Sr₃PtO₄ [I4/mmm], same cell size and shape as Ba₃PtO₄
functional: MACE-MPA-0 (machine-learned potential)
lowest zone-center optical phonon frequency (negative if imaginary): -108.5 cm^-1

Al4P2AsSb [I-4]
functional: DFT-PBEsol
stiffness matrix element C33: 107.7 GPa
stiffness matrix element C44: 50.84 GPa
max. Γ phonon freq. (computed cell): 419.9 cm^-1
VRH Poisson's ratio: 0.274
calculated Vickers hardness (empirical relation): 5.907 GPa
longitudinal wave speed cL in a polycrystal: 6.154 km s⁻¹

LaPt4Pd [F-43m]
functional: DFT-HSE06
mean density of states in a window of roughly ±0.2 eV centred on EF: 0.369 states/eV per atom
isotropic shear modulus μ (Hill approximation): 69.62 GPa
VRH Young's modulus: 184.6 GPa
stiffness matrix element C11: 255.1 GPa
stiffness matrix element C12: 136.6 GPa
stiffness matrix element C44: 77.57 GPa

AgInTe₂ [I4̄2m], (110) biaxial strain, ε = -0.5%
functional: DFT-HSE06
theoretical minimum direct band gap: 1.733 eV
expt.: unstrained AgInTe2 (I-42d): smallest direct gap 1.12 eV (300 K, absorption)

NbTa₂MoB₄ [Amm2]
functional: DFT (LDA)
mean density of states in a window of roughly ±0.2 eV centred on EF: 0.306 states/eV per atom

Y₂In₂Se [R3̄m]
functional: r2SCAN+SOC
mean density of states in a window of roughly ±0.2 eV centred on EF: 0.225 states/eV per atom

chalcopyrite MgSiP₂, [100] axis strained uniaxially by +1%
functional: M06-SX
theoretical minimum direct band gap: 1.952 eV
expt.: unstrained MgSiP2 (chalcopyrite, I-42d): band gap 2.34 eV (UV-vis-NIR transmittance)

ordered CsBa₀.₂₅Sr₀.₇₅Bi [I4̄2m], (001) biaxial strain, ε = -0.8%
functional: DFT-HSE06
lattice strain perpendicular to the (001) planes: 0.707 %

MnGaSi [I4/mmm], (001) biaxial strain, ε = -2%
functional: DFT-r2SCAN
lattice strain perpendicular to the (001) planes: 1.401 %

InGaAl₄N₃P₃ [Cm], [100] axis strained uniaxially by +1.5%
functional: DFT-HSE06
average volume per atom: 15.9 Å^3/atom

Sc2NiGa3 [P3m1]
functional: MACE-MPA-0 (machine-learned potential)
isotropic shear modulus μ (Hill approximation): 49.27 GPa
VRH Young's modulus: 123.4 GPa
stiffness matrix element C11: 166.6 GPa
stiffness matrix element C12: 63.46 GPa
stiffness matrix element C13: 55.52 GPa
stiffness matrix element C33: 96.54 GPa

BaCaBeSb2 [Cmc21]
functional: PET-MAD-S 1.6+D3(BJ) (machine-learned potential)
remark: without LO-TO splitting
highest Γ-point phonon frequency: 380 cm^-1